Calculated properties

PBE+rVV10L run on arsenic(III) selenide (C2/m, No. 12), two-dimensional crystal, 3L finished: ionization potential = 5.2 eV
PW91 run on CdMn3Se4 (P3m1, No. 156), +2.4% biaxial strain in the (0001) plane finished: largest spin moment on one atom = 4.667 μB
r²SCAN run on beta-Si3N4 (P63/m), O substituting for N (site 1 of 2), 1 in 16 (remark: doubtful: it includes the strain energy of another functional's geometry) finished: substitution energy = 1.6 eV
PBE+D3(BJ) run on MoS2Se2W (P3m1, No. 156), neutral antisite selenium on the tungsten sublattice (next to 6 S), supercell size: 36 atoms, reference: pure elements finished: formation energy = 5.5 eV
r²SCAN run on RbAg4In6 (P-6m2), Hg substituting for Ag (9-fold site), 8.33% Hg finished: density of states within about 0.4 eV of the Fermi level = 0.328 states/eV per atom
r²SCAN run on TiC (P63/mmc) finished: lattice constant a = 3.609 Å, lattice constant c = 4.289 Å [expt.: a = 3.06 Å (hexagonal martensite, deformation-induced martensite)]
SevenNet-l3i5 (machine-learned potential) run on nickel monosilicide (Pmmn, No. 59), (010)-oriented surface, film thickness 9.8 Å (remark: doubtful) finished: surface energy = 1.5 J/m2
r²SCAN run on t-zirconium oxide, (100)-oriented surface, film thickness 10.8 Å finished: electron affinity = 2.1 eV [expt.: ZrO2 (phase not stated): electron affinity 2.5 eV]
GGA-PBE run on palladium, (001)-oriented surface, film thickness 9.7 Å (remark: doubtful: it includes the strain energy of another functional's geometry) finished: surface energy = 1.5 J/m2 [expt.: Pd (fcc, Fm-3m): mean surface energy 2.1 J/m²]
HSE run on ClIn2Sb (P-6m2, No. 187), two-dimensional crystal, 3L (remark: doubtful) finished: work function = 3.9 eV
GGA-PBE run on Ge6Si7Sn (Cm, No. 8) finished: lattice constant a = 6.943 Å, lattice constant b = 4.008 Å, lattice constant c = 23.05 Å
SevenNet-0+D3(BJ) (machine-learned potential) run on HgZn2Sn3P6 (P-4m2), Nb substituting for Sn (site 2 of 2), 1 in 6 finished: substitution energy = 0.3 eV
GFN1-xTB (tight binding) run on Al4As3Ga2NP2 (Cm, No. 8) finished: volume = 20 Å³/atom
GGA-PBEsol run on Mn2Sb (P4/nmm), (100) surface, 7.7 Å film (remark: not the ground state) finished: surface energy = 1.4 J/m2
HSE06@PBE run on chalcopyrite CdSnP2 (I-42d), (110) surface, 8.3 Å film finished: calculated band gap = 1.6 eV [expt.: bulk CdSnP2 (chalcopyrite, I-42d): band gap 1.17 eV (direct, lowest interband transition A)]
GGA-PBEsol run on ordered Mg0.75Zn0.25O (R-3m, No. 166), (11-20)-oriented surface, film thickness 7.5 Å finished: surface energy = 2.1 J/m2
PET-MAD-S 1.6 (machine-learned potential) run on As4B3Ga (P-43m, No. 215) finished: formation energy = 0.0 eV/atom
GGA-PBEsol run on C5HfTa2V2 (Immm, No. 71) finished: formation energy = -0.6 eV/atom
GGA-PBEsol run on AgGeSc (P-62m, No. 189) finished: formation energy = -0.6 eV/atom
HSE run on SSeSn (C2/m, No. 12), two-dimensional crystal, 2L finished: calculated band gap = 1.5 eV [expt.: SSeSn (alloy, P-3m1): band gap 1.59 eV (nanostructure, diffuse reflectance)]
GGA-PBE run on AlGaLa2O6 (R-3, No. 148) (remark: doubtful: it includes the strain energy of another functional's geometry) finished: energy of mixing from LaGaO3 and LaAlO3 in the R-3c structure = 4.023 meV/atom
GGA-PBEsol run on titanium disilicide, slab model of the (001) surface, ≈11-Å-thick layer finished: lattice constant a = 4.758 Å, lattice constant b = 8.177 Å, mean distance to the nearest neighbour = 2.508 Å, height between the outermost atoms = 8.511 Å
SCAN run on Ge2Sb4Se3Te5, neutral antimony vacancy (site 2 of 4) in a sheet, 28-atom simulation cell (remark: doubtful) finished: work function = 5.8 eV
GGA-PBE run on molybdenum(IV) sulfide, two-dimensional crystal finished: calculated widest gap near the Fermi level = 1.810 eV, calculated gap between filled and empty levels = 1.810 eV
HSE run on cubic calcium titanium oxide (Pm-3m, No. 221) finished: calculated band gap = 3.4 eV [expt.: CaTiO3 (Pnma): band gap 3.49 eV]
vdW-DF-cx run on Ga3Zr (I4/mmm, No. 139), (100)-oriented surface, film thickness 5.8 Å finished: work function = 4.2 eV
GGA-PBE run on GeHf (P-3m1, No. 164), arsenic-on-germanium substitution, As doping level: 12.5% finished: density of states within about 0.4 eV of the Fermi level = 0.585 states/eV per atom
MACE-MPA-0 (machine-learned potential) run on Al3NPSb (Cm) (remark: doubtful: it relaxed to a cell whose proportions differ from the given one's by over 8%) finished: bulk modulus = 82 GPa
GGA-PBEsol run on Li2TiSiO5 (P4/nmm) finished: volume = 10 Å³/atom
r²SCAN run on NRuW (P4/nmm, No. 129), (100)-oriented surface, film thickness 4.2 Å finished: surface energy = 2.3 J/m2
PBE+D3(BJ) run on copper monoselenide (P4/nmm, No. 129) finished: volume = 18 Å³/atom [expt.: CuSe (P63/mmc): volume 19.31 Å³/atom (diffraction)]
GGA-PBE run on Cs2CdF4 (I4/mmm), (001) surface, 22.3 Å film finished: ionization potential = 5.5 eV